GGA-PBEsol gives BaLaAlO4 in I4mm a lattice constant a of 3.831 Å, a c of 12.71 Å, a theoretical density of 6.540 g cm⁻³ and a mean nearest-neighbour distance of 2.123 Å.
r²SCAN predicts that TaMoIr2Co4 in Amm2, no. 38 has a lattice constant a of 4.230 Å, a lattice parameter b of 5.327 Å, a c of 9.128 Å, a theoretical density of 14.48 g cm⁻³ and a mean nearest-neighbour distance of 2.571 Å.
HSE gives CsCrTeO6 in P312, no. 149 (at 5 gigapascals) a lattice constant a of 5.049 Å, a c of 6.284 Å, a theoretical density of 4.890 g cm⁻³, a mean nearest-neighbour distance of 1.968 Å and a mean bond length between the Cs site and its 6 nearest neighbours of 2.913 Å.
r2SCAN+rVV10 gives Pb5SnS5Te in P3m1, no. 156 (under biaxial strain of -1% in the (0001) plane) a lattice constant a of 4.094 Å, a c of 23.12 Å, a theoretical density of 7.140 g cm⁻³, a mean nearest-neighbour distance of 2.856 Å, a smallest first-neighbour distance of tin of 2.998 Å and a maximum first-shell Sn–neighbour separation r_max of 3.179 Å.
r²SCAN predicts that Co6NiTa2V2 in P3m1, no. 156 (under biaxial strain of -1.5% in the (0001) plane) has a lattice constant a of 3.917 Å, a c of 9.953 Å, a theoretical density of 11.00 g cm⁻³, a mean nearest-neighbour distance of 2.358 Å, a smallest first-neighbour distance of cobalt of 2.262 Å and a maximum first-shell Co–neighbour separation r_max of 2.817 Å.
r²SCAN predicts that MgNi4Ga3 in R-3m (at 4 GPa) has a lattice constant a of 4.074 Å, a c of 19.94 Å, a theoretical density of 8.142 g cm⁻³, a mean nearest-neighbour distance of 2.435 Å, a smallest first-neighbour distance of gallium of 2.378 Å and a maximum first-shell Ga–neighbour separation r_max of 2.925 Å.
GGA-PBEsol predicts that Pt5Ni2 in I4/mmm, no. 139 (+0.5% [110] uniaxial strain) has a lattice constant a of 2.743 Å, a c of 25.61 Å, a theoretical density of 18.84 g cm⁻³, a mean nearest-neighbour distance of 2.597 Å, a smallest first-neighbour distance of platinum of 2.575 Å and a maximum first-shell Pt–neighbour separation r_max of 3.123 Å.
r²SCAN predicts that NiCu9 in Cm, no. 8 (-2% [001] uniaxial strain) has a lattice constant a of 15.55 Å, a lattice parameter b of 2.544 Å, a c of 5.880 Å, a theoretical density of 9.255 g cm⁻³, a mean nearest-neighbour distance of 2.490 Å and a smallest first-neighbour distance of copper of 2.481 Å.
GGA-PBEsol gives Eu2O2Se in P-3m1, no. 164 (+4.5% [11-20] uniaxial strain) a lattice constant a of 3.857 Å, a c of 6.878 Å, a theoretical density of 7.540 g cm⁻³, a mean nearest-neighbour distance of 2.435 Å, a smallest first-neighbour distance of selenium of 2.989 Å and a maximum first-shell Se–neighbour separation r_max of 3.049 Å. In experiments on unstrained Eu2O2Se (P-3m1), a = 3.902 Å (single crystal, 100 K, single-crystal X-ray diffraction).
r²SCAN gives NiAs-type beryllium telluride (at 10 gigapascals) a lattice constant a of 3.704 Å, a c of 5.826 Å, a theoretical density of 6.553 g cm⁻³, a mean nearest-neighbour distance of 2.588 Å, a smallest first-neighbour distance of tellurium of 2.588 Å and a maximum first-shell Te–neighbour separation r_max of 2.588 Å. Experiment gives BeTe (zincblende, F-43m) at ambient pressure a density of 5.09 g/cm³ (calculated (X-ray) density).
r²SCAN gives Cd3SnPb2As3Sb3 in Cm a lattice constant a of 7.811 Å, a lattice parameter b of 13.55 Å, a c of 7.828 Å, a theoretical density of 6.210 g cm⁻³, a mean nearest-neighbour distance of 2.692 Å and a lattice angle β of the conventional cell of 109.6 °.
HSE gives Cs5AuO2Te in P4/mmm, no. 123 (-0.75% [001] uniaxial strain) a lattice constant a of 6.015 Å, a c of 9.776 Å, a theoretical density of 4.793 g cm⁻³, a mean nearest-neighbour distance of 2.773 Å, a smallest first-neighbour distance of tellurium of 3.981 Å and a maximum first-shell Te–neighbour separation r_max of 4.254 Å.